Simulation summary

the yttrium cobalt boride Y2Co7B3 (space group P6/mmm, no. 191) was studied in r²SCAN+DMFT at 600 K with a fixed double counting, paramagnetic, where its band gap of the paramagnetic state from DMFT equals 0.0 eV, its DMFT instantaneous local magnetic moment equals 1.567 μ_B and its long-time local moment from DMFT equals 0.82 μ_B.

the Sr-Ni-Ga compound Sr3Ni3Ga4 (space group C2/m, no. 12) (double counting: fixed, bands: r2scan, kelvin: 600) was studied in r²SCAN+DMFT at 600 K with a fixed double counting, paramagnetic, where its band gap of the paramagnetic state from DMFT equals 0.0 eV, its DMFT quasiparticle mass enhancement m*/mb equals 1.15, its DMFT Sommerfeld coefficient per mole of formula units equals 16.4 mJ/(mol K²), its largest screened local moment along one axis from paramagnetic DMFT equals 0.07 μ_B and its highest DMFT-calculated instantaneous local moment along the quantization axis equals 0.95 μ_B.

the Er-Mn-Bi compound Er6MnBi2 (space group P-62m, no. 189) (j: 0.95, double counting: fixed, bands: r2scan, kelvin: 600) was studied in r²SCAN+DMFT at 600 K with J = 0.95 eV and a fixed double counting, paramagnetic (remark: 4f levels left out; 4f moments left out), where its band gap of the paramagnetic state from DMFT equals 0.0 eV, its DMFT quasiparticle mass enhancement m*/mb equals 1.20, its DMFT Sommerfeld coefficient per mole of formula units equals 12.0 mJ/(mol K²), its largest screened local moment along one axis from paramagnetic DMFT equals 1.30 μ_B and its highest DMFT-calculated instantaneous local moment along the quantization axis equals 2.73 μ_B.

the zirconium manganese silicide ZrMnSi2 (space group Pbam, no. 55) was studied in r²SCAN+DMFT at 600 K with a fixed double counting, paramagnetic, where its band gap of the paramagnetic state from DMFT equals 0.0 eV, its highest DMFT-calculated instantaneous local moment along the quantization axis equals 2.09 μ_B and its largest screened local moment along one axis from paramagnetic DMFT equals 0.92 μ_B.

Within r²SCAN+DMFT at 600 K with a fixed double counting, paramagnetic, C36 TiCo2 (space group P63/mmc, no. 194) is found to have a band gap of the paramagnetic state from DMFT of 0.0 eV, a DMFT quasiparticle mass enhancement m*/mb of 1.37, a DMFT Sommerfeld coefficient per mole of formula units of 14.5 mJ/(mol K²), a highest DMFT-calculated instantaneous local moment along the quantization axis of 1.60 μ_B and a largest screened local moment along one axis from paramagnetic DMFT of 0.22 μ_B.

the calcium nickel carbide Ca3Ni7C2 (space group R-3m, no. 166) (u: 6.0, j: 0.93, double counting: fixed, bands: pbesol, kelvin: 600) was studied in PBEsol+DMFT at 600 K with U = 6 eV, J = 0.93 eV and a fixed double counting, paramagnetic, where its band gap of the paramagnetic state from DMFT equals 0.0 eV, its DMFT quasiparticle mass enhancement m*/mb equals 1.14, its DMFT Sommerfeld coefficient per mole of formula units equals 8.7 mJ/(mol K²), its largest screened local moment along one axis from paramagnetic DMFT equals 0.03 μ_B and its highest DMFT-calculated instantaneous local moment along the quantization axis equals 0.99 μ_B.

A15 Mo3Pt was studied in r²SCAN+DMFT at 600 K with a fixed double counting, paramagnetic, where its band gap of the paramagnetic state from DMFT equals 0.0 eV, its DMFT quasiparticle mass enhancement m*/mb equals 1.11, its DMFT Sommerfeld coefficient per mole of formula units equals 10.9 mJ/(mol K²), its DMFT instantaneous local magnetic moment equals 1.765 μ_B and its long-time local moment from DMFT equals 0.09 μ_B. Experimentally, it has a band gap of 0 eV (A15, a metal, no gap).

Ti3WMo2B4 (space group Amm2) was studied in PBEsol+DMFT at 600 K with a fixed double counting, paramagnetic, where its band gap of the paramagnetic state from DMFT equals 0.0 eV, its DMFT quasiparticle mass enhancement m*/mb equals 1.10, its DMFT Sommerfeld coefficient per mole of formula units equals 9.4 mJ/(mol K²), its highest DMFT-calculated instantaneous local moment along the quantization axis equals 1.72 μ_B and its largest screened local moment along one axis from paramagnetic DMFT equals 0.10 μ_B.

Within PBEsol+DMFT at 600 K with J = 0.4 eV and a fixed double counting, paramagnetic, the iron nickel boride Fe2NiB (space group Pnma, no. 62) (j: 0.4, double counting: fixed, bands: pbesol, kelvin: 600) is found to have a band gap of the paramagnetic state from DMFT of 0.0 eV, a DMFT quasiparticle mass enhancement m*/mb of 1.59, a DMFT Sommerfeld coefficient per mole of formula units of 30.3 mJ/(mol K²), a largest screened local moment along one axis from paramagnetic DMFT of 0.50 μ_B and a highest DMFT-calculated instantaneous local moment along the quantization axis of 1.71 μ_B.

Within r²SCAN+DMFT at 600 K with a fixed double counting, paramagnetic, the vanadium aluminum nitride V2AlN (space group P63/mmc, no. 194) is found to have a band gap of the paramagnetic state from DMFT of 0.0 eV, a DMFT quasiparticle mass enhancement m*/mb of 1.30, a DMFT Sommerfeld coefficient per mole of formula units of 6.4 mJ/(mol K²), a highest DMFT-calculated instantaneous local moment along the quantization axis of 1.81 μ_B and a largest screened local moment along one axis from paramagnetic DMFT of 0.20 μ_B.

Within PBEsol+DMFT at 600 K with a fixed double counting, paramagnetic, the Cr-Rh compound Cr2Rh3 (space group Cmcm, no. 63) (double counting: fixed, bands: pbesol, kelvin: 600) is found to have a band gap of the paramagnetic state from DMFT of 0.0 eV, a DMFT quasiparticle mass enhancement m*/mb of 1.85, a DMFT Sommerfeld coefficient per mole of formula units of 23.9 mJ/(mol K²), a largest screened local moment along one axis from paramagnetic DMFT of 1.18 μ_B and a highest DMFT-calculated instantaneous local moment along the quantization axis of 2.50 μ_B.

the La-Mg-Ni compound La4Mg3Ni2 (space group P2/m, no. 10) was studied in r²SCAN+DMFT at 600 K with a fixed double counting, paramagnetic, where its band gap of the paramagnetic state from DMFT equals 0.0 eV, its DMFT quasiparticle mass enhancement m*/mb equals 1.03, its DMFT Sommerfeld coefficient per mole of formula units equals 18.1 mJ/(mol K²), its highest DMFT-calculated instantaneous local moment along the quantization axis equals 0.98 μ_B and its largest screened local moment along one axis from paramagnetic DMFT equals 0.04 μ_B.

Within PBEsol+DMFT at 600 K with a fixed double counting, paramagnetic, the Ti-V-Co compound Ti2V2Co (space group I4/mmm, no. 139) is found to have a band gap of the paramagnetic state from DMFT of 0.0 eV, a DMFT quasiparticle mass enhancement m*/mb of 1.31, a DMFT Sommerfeld coefficient per mole of formula units of 19.9 mJ/(mol K²), a highest DMFT-calculated instantaneous local moment along the quantization axis of 1.91 μ_B and a long-time local moment from DMFT of 0.30 μ_B.

Within PBEsol+DMFT at 600 K with a fixed double counting, paramagnetic, the Mn-Rh-Pb compound Mn2RhPb (space group I-4m2, no. 119) (double counting: fixed, bands: pbesol, kelvin: 600) is found to have a band gap of the paramagnetic state from DMFT of 0.0 eV, a largest screened local moment along one axis from paramagnetic DMFT of 3.58 μ_B and a highest DMFT-calculated instantaneous local moment along the quantization axis of 3.73 μ_B.

Within PBEsol+DMFT at 600 K with a fixed double counting, paramagnetic, ZrNiH (space group Cmcm) is found to have a band gap of the paramagnetic state from DMFT of 0.0 eV, a DMFT quasiparticle mass enhancement m*/mb of 1.10, a DMFT Sommerfeld coefficient per mole of formula units of 3.9 mJ/(mol K²), a highest DMFT-calculated instantaneous local moment along the quantization axis of 1.03 μ_B and a largest screened local moment along one axis from paramagnetic DMFT of 0.04 μ_B.

the Li-Co-Ni compound LiCo2Ni8 (space group C2/m, no. 12) was studied in PBEsol+DMFT at 600 K with a fixed double counting, paramagnetic, where its band gap of the paramagnetic state from DMFT equals 0.0 eV, its DMFT quasiparticle mass enhancement m*/mb equals 2.29, its DMFT Sommerfeld coefficient per mole of formula units equals 191.1 mJ/(mol K²), its highest DMFT-calculated instantaneous local moment along the quantization axis equals 1.70 μ_B and its largest screened local moment along one axis from paramagnetic DMFT equals 1.12 μ_B.

Within PBEsol+DMFT at 600 K with a fixed double counting, paramagnetic, AlB2-type manganese diboride (double counting: fixed, bands: pbesol, kelvin: 600) is found to have a band gap of the paramagnetic state from DMFT of 0.0 eV, a long-time local moment from DMFT of 1.85 μ_B and a highest DMFT-calculated instantaneous local moment along the quantization axis of 2.52 μ_B. In the lab, MnB2 (P6/mmm) shows a band gap of 0 eV (a metal, no gap).

the cerium chromium germanide CeCrGe3 (space group P63/mmc, no. 194) was studied in r²SCAN+DMFT at 600 K with a fixed double counting and no 4f levels on trivalent Ce, paramagnetic, where its band gap of the paramagnetic state from DMFT equals 0.0 eV, its DMFT instantaneous local magnetic moment equals 2.65 μ_B and its long-time local moment from DMFT equals 1.90 μ_B. Experiment gives it a band gap of 0 eV (a metal, no gap).

Within PBEsol+DMFT at 600 K with a fixed double counting, paramagnetic, the Fe-Co-Al compound FeCo3Al2 (space group P-3m1, no. 164) (double counting: fixed, bands: pbesol, kelvin: 600) is found to have a band gap of the paramagnetic state from DMFT of 0.0 eV, a largest screened local moment along one axis from paramagnetic DMFT of 2.50 μ_B and a highest DMFT-calculated instantaneous local moment along the quantization axis of 2.75 μ_B.

Within r²SCAN+DMFT at 600 K with a fixed double counting, paramagnetic, the Mn-Fe-Ga compound Mn3Fe3Ga2 (space group P-4m2, no. 115) (double counting: fixed, bands: r2scan, kelvin: 600) is found to have a band gap of the paramagnetic state from DMFT of 0.0 eV, a largest screened local moment along one axis from paramagnetic DMFT of 2.70 μ_B and a highest DMFT-calculated instantaneous local moment along the quantization axis of 3.11 μ_B.

Within r²SCAN+DMFT at 600 K with a fixed double counting, paramagnetic, CaV3O6 (space group C2) (double counting: fixed, bands: r2scan, kelvin: 600) is found to have a band gap of the paramagnetic state from DMFT of 0.0 eV, a largest screened local moment along one axis from paramagnetic DMFT of 1.78 μ_B and a highest DMFT-calculated instantaneous local moment along the quantization axis of 2.08 μ_B.

Within r²SCAN+DMFT at 600 K with a fixed double counting, paramagnetic, Ca3Ru2O7 (space group Cmc21) (double counting: fixed, bands: r2scan, kelvin: 600) is found to have a band gap of the paramagnetic state from DMFT of 0.0 eV.

Fe6Co (space group R-3m) was studied in r²SCAN+DMFT at 600 K with a fixed double counting, paramagnetic, where its band gap of the paramagnetic state from DMFT equals 0.0 eV, its highest DMFT-calculated instantaneous local moment along the quantization axis equals 2.46 μ_B and its largest screened local moment along one axis from paramagnetic DMFT equals 2.01 μ_B.

Within PBEsol+DMFT at 600 K with a fixed double counting, paramagnetic, Hf2TiC2 (space group C2/m) is found to have a band gap of the paramagnetic state from DMFT of 0.0 eV, a DMFT quasiparticle mass enhancement m*/mb of 1.08, a DMFT Sommerfeld coefficient per mole of formula units of 4.8 mJ/(mol K²), a DMFT instantaneous local magnetic moment of 1.541 μ_B and a long-time local moment from DMFT of 0.09 μ_B.